Calculated properties

Compound; Symmetry; System; Functional; Remark; Result; measured
Sc3BN4; Pm; -; MACE-MPA-0 (machine-learned potential); doubtful: it relaxed to a cell whose proportions differ from the given one's by over 8%; volume 13.4 Å³ per atom; -
TaW₃N₄; No. 164; -; DFT (PBE); -; density of states within about 0.2 eV of the Fermi level 0.298 states/eV per atom; -
DyEu₂In₃Pb₂; No. 63; -; PBE+U; -; formation energy -0.44 eV per atom; -
wurtzite SiC; -; +1.5% biaxial strain in the (0001) plane; PBE0; -; calculated smallest direct gap 5.536 eV; unstrained SiC (3C, F-43m): smallest direct gap 6.0 eV (298 K)
Tm₅Fe₉P₇; No. 38; -; DFT (PBE); -; "lattice constant a 3.732 Å; lattice constant b 25.09 Å; lattice constant c 6.364 Å"; -
Mo₂NbGe₆; No. 21; -; PET-OMat-S (machine-learned potential); -; bulk modulus 149 GPa; -
CuAu-ordered GaAs₀.₅P₀.₅; -; -; DFT (PBE); doubtful; static dielectric constant 15.3; -
NbSn₂S₆; No. 164; at 6 GPa; r2SCAN+rVV10; -; density of states within about 0.2 eV of the Fermi level 0.238 states/eV per atom; -
GeO2; R32; -; MACE-MPA-0 (machine-learned potential); -; volume 19.6 Å³ per atom; GeO2 (P42/mnm): volume 9.22 Å³/atom (diffraction)
GeTiO₄; No. 173; -; SCAN; -; calculated band gap 4.78 eV; -
zinc blende GaP; No. 216; -; r2SCAN meta-GGA; -; volume 20.2 Å³ per atom; volume 20.24 Å³/atom (diffraction)
TiFeH2; Cmmm; -1.6% biaxial strain in the (001) plane; CHGNet 0.3.0 (machine-learned potential); -; "energy relative to the unstrained cell 2.902 meV/atom; mean in-plane stress, positive in tension -3.732 GPa"; -
ordered Mg₀.₅Zn₀.₅O; No. 156; -; r2SCAN meta-GGA; -; volume 11.8 Å³ per atom; -
rhombohedral GaLaO₃; -; -1.2% biaxial strain in the (0001) plane; r2SCAN meta-GGA; -; "energy relative to the unstrained cell 4.261 meV/atom; mean in-plane stress, positive in tension -4.908 GPa"; -
MoSSe; -; 2D sheet; PBE0@PBE; -; calculated band gap 2.71 eV; -
VNbO₄; No. 65; +0.5% biaxial strain in the (001) plane; DFT (PBEsol); -; "longest distance from V to its first shell of neighbours 1.982 Å; strain normal to the (001) plane -0.460 %"; -